PBEsol predicts that a neutral calcium-site vacancy (VCa) in RbKCaH4 (rubidium potassium calcium hydride) (I4mm, tetragonal) (supercell size: 35 atoms) has a net spin magnetisation per cell of 2 μ_B and a maximum local spin moment of 0.268 μ_B.

HSE06 predicts that the (010) facet of La-Rh-Sn compound La2RhSn4 (Amm2, orthorhombic) (film 11.5 angstroms in thickness) (remark: doubtful: it includes the strain energy of another functional's geometry) has a surface formation energy of 1.15 J m-2.

PET-OMat-S (machine-learned potential) gives the La-Y-Pd-Cu compound LaYPdCu (F-43m, cubic) a Hill shear modulus of 20.84 GPa, an E_VRH of 56.86 GPa, a C11 of 100.2 GPa, a C12 of 54.45 GPa, a C44 of 19.59 GPa and a Voigt-Reuss-Hill Poisson ratio ν_VRH of 0.364.

r²SCAN+SOC gives the (110) facet of W-Ag compound W5Ag2 (C2/m, monoclinic) (film 4.4 angstroms in thickness) (remark: doubtful: it includes the strain energy of another functional's geometry) a surface formation energy of 2.80 J m-2.

HSE06 predicts that the (11-20) surface of K2PbSnAs2 (P3m1) (10.5 Å film) has a surface formation energy of 0.43 J m-2.

LDA gives the (11-20) surface of UPt (R-3m) (5.7 Å film) a net magnetic moment μ of 0.64 μB/atom.

PBEsol predicts that vanadium at the indium position (site 2 of 2) in InSb-IV (Cmcm, orthorhombic) (1-in-12 replacement) has a density of states N(E) averaged over approximately EF ± 0.4 eV of 0.438 states/eV per atom, a spin polarization near EF of 16.58 %, a net spin magnetisation per cell of 2.587 μ_B and a maximum local spin moment of 2.449 μ_B.

MS1 predicts that the Ta-Pd-Al compound TaPd5Al (P4/mmm, tetragonal) has a density of states N(E) averaged over approximately EF ± 0.4 eV of 0.424 states/eV per atom.

PBEsol predicts that a neutral gallium-on-indium antisite (GaIn) (site 3 of 3) in In3Ga5As8 (indium gallium arsenide) (Pm, monoclinic) (32-atom host supercell, chemical potentials taken from the elemental phases) has an E_f of -0.20 eV.

PBEsol predicts that the (010) surface of MgBeSe2 (Cm) (3.8 Å film) has a conduction band minimum below the vacuum level of 2.98 eV.

HSE06 predicts that magnesium at the titanium position (MgTi) in MAX-phase CGaTi2 (1-in-16 replacement) has a density of states N(E) averaged over approximately EF ± 0.4 eV of 0.290 states/eV per atom.

PBEsol predicts that the (110) facet of Ta-V-Fe compound Ta2VFe (P4/mmm, tetragonal) (film 4.3 angstroms in thickness) has a net magnetic moment μ of 0.00 μB/atom.

vdW-DF2 gives a neutral S vacancy (site 3 of 3) in Y8S7 (I4/mmm) (30-atom cell, S-rich) an E_f of 4.33 eV.

PET-OMat-S (machine-learned potential) predicts that the (100) facet of Mn-Zn-Ga compound Mn3Zn2Ga2 (C2/m, monoclinic) (film 9.0 angstroms in thickness) has a surface formation energy of 1.16 J m-2.

r2SCAN predicts that phosphorus at the silicon position (PSi) (site 1 of 4) in Ge2Si (Pmm2, orthorhombic) (1-in-16 replacement) has a lattice parameter a of 3.948 Å, a cell parameter along the b axis of 3.977 Å, a unit-cell edge length c of 16.66 Å, an average distance from the dopant site to its 4 nearest neighbors of 2.421 Å and a lattice volume change on a per-atom basis of -0.046 %.

r²SCAN+SOC predicts that antimony at the arsenic position (SbAs) in AsGeSc4Te2 (P2/m, monoclinic) (1-in-4 replacement) (remark: doubtful: it includes the strain energy of another functional's geometry) has an energy of substitution of 1.16 eV.

LAK predicts that the Ti-Ag-Al compound Ti2AgAl3 (P3m1, trigonal) has a density of states N(E) averaged over approximately EF ± 0.4 eV of 0.588 states/eV per atom.

PET-OMat-S+D3(BJ) (machine-learned potential) gives Al2AsGa2P3 (Cmm2, orthorhombic) a Hill shear modulus of 45.97 GPa, an E_VRH of 115.8 GPa, a Voigt-Reuss-Hill Poisson ratio ν_VRH of 0.260, a Vickers hardness HV from an empirical formula of 6.942 GPa, a polycrystalline longitudinal sound velocity of 6.276 km/s and an aggregate shear-wave velocity VS of 3.574 km/s.

r2SCAN gives a neutral carbon-site vacancy (v_C) (next to 1 Mo, 4 Ti and 1 V) in Ti6VMoC4 (titanium vanadium molybdenum carbide) (R3m, rhombohedral) (24-atom host supercell, chemical potentials taken from the elemental phases) an E_f of 2.70 eV.

r2SCAN predicts that the Ta-Mn-Fe compound Ta5Mn4Fe (P4/mmm, tetragonal) has a density of states N(E) averaged over approximately EF ± 0.2 eV of 0.354 states/eV per atom, a spin polarization near EF of 47.40 %, a Hill shear modulus of 117.2 GPa, an E_VRH of 303.3 GPa, a C11 of 467.3 GPa and a C12 of 134.0 GPa.

PBEsol gives NbVMo2B4 (niobium vanadium molybdenum boride) (Amm2, orthorhombic) a cell volume per atom of 10.1 Å3/atom.

r2SCAN gives MgO6Si2Zn (C2/c, monoclinic) a lattice parameter a of 9.682 Å, a cell parameter along the b axis of 9.084 Å and a unit-cell edge length c of 5.281 Å.

r²SCAN+D3(BJ)-ATM gives chalcopyrite CdGeP2 a theoretical widest band gap in the vicinity of the Fermi level of 1.240 eV and a theoretical E_LUMO − E_HOMO of 1.240 eV. Measurements on it find a band gap of 1.8 eV.

r2SCAN predicts that the Fe-Pt-Pd-Ni compound Fe5PtPdNi3 (Amm2, orthorhombic) has a theoretical Eg of 0.00 eV.